Computed values

## Mo₃Cr₃Pb₂ (R32)
PET-OMat-S (machine-learned potential) results
cell volume per atom: 16.4 Å^3/atom

## Tl₂TeCl₆ (Fm3̄m), at a pressure of 1 GPa
PET-OMAD-S (machine-learned potential) results
cell volume per atom: 26.5 Å^3/atom
measured: Tl2TeCl6 (Fm-3m) at ambient pressure: volume 28.68 Å³/atom (diffraction)

## ordered In₀.₅Al₀.₅P₀.₅Sb₀.₅ (Pmm2)
PBEsol+D3(BJ) results
cell volume per atom: 26.1 Å^3/atom

## tetragonal WB, under uniaxial strain of -1.5% in the [001] direction
PBEsol results
cell volume per atom: 10.2 Å^3/atom
measured: unstrained WB (I41/amd): volume 10.27 Å³/atom (diffraction)